{"formula": "monoclinic Ga2Si2O7", "sg": "C2/m", "case": "(1 1 0) slab, 14.5 Å thick film", "xc": "TM", "remark": "doubtful: it includes the strain energy of another functional's geometry", "surface energy σ [J/m²]": 0.78}
{"formula": "rhombohedral Y2Hf3Zn2", "sg": "R3m", "case": "Hg(Zn) defect (next to 4 Hf, 4 Y and 3 Zn), 1 of 8 replaced", "xc": "PBEsol", "energy of substitution [eV]": -0.13}
{"formula": "orthorhombic K2PdS2", "sg": "Pbam", "xc": "r2SCAN", "hole effective mass (harmonic mean over directions) [mₑ]": 1.341}
{"formula": "tetragonal Fr2KCdF6", "sg": "I4/m", "case": "neutral V(F) defect (site 1 of 2), 30 atoms/cell", "xc": "HISS", "remark": "doubtful: a label or description may not fit the structure that was computed", "density of states N(E) averaged over approximately E_F ± 0.4 eV [states/eV per atom]": 0.448}
{"formula": "tetragonal Ga2GeS", "sg": "I-42d", "xc": "HSE06", "calculated smallest direct gap [eV]": 1.580}
{"formula": "trigonal Rb2PuCl6", "sg": "P-3m1", "case": "(10-10) slab, 18.8 Å thick film", "xc": "HSE06", "electron affinity (EA) [eV]": 4.40}
{"formula": "Sr2ScBiO6", "sg": "P21/c", "xc": "r2SCAN", "lattice constant a [Å]": 5.785, "lattice parameter b [Å]": 5.827, "cell parameter along the c axis [Å]": 10.03, "expt.": "a = 5.785, b = 5.785 Å (powder X-ray and electron diffraction, on the paper's own axes)"}
{"formula": "monoclinic YScPt2", "sg": "P2_1/m", "case": "Ta(Y) defect, 1 of 8 replaced", "xc": "TM", "remark": "doubtful: it includes the strain energy of another functional's geometry", "energy of substitution [eV]": 1.53}
{"formula": "monoclinic Y3Ru2Ge4", "sg": "C2/m", "xc": "N12", "density of states N(E) averaged over approximately E_F ± 0.2 eV [states/eV per atom]": 0.497}
{"formula": "orthorhombic Cs2AgCl3", "sg": "Pnma", "case": "neutral V(Cl) defect (site 1 of 3), 48 atoms/cell", "xc": "BEEF-vdW", "calculated largest energy gap near the Fermi level [eV]": 2.255, "calculated E_LUMO − E_HOMO [eV]": 0.361}
{"formula": "In6GaTe4Se3", "sg": "Cm", "case": "neutral In vacancy (site 3 of 6), 42-atom cell", "xc": "HSE06", "density of states N(E) averaged over approximately E_F ± 0.4 eV [states/eV per atom]": 0.308}
{"formula": "hexagonal CoAl6Ge2", "sg": "P-62m", "case": "(10-10) slab, 11.5 Å thick film", "xc": "r2SCAN", "vacuum work function [eV]": 3.96}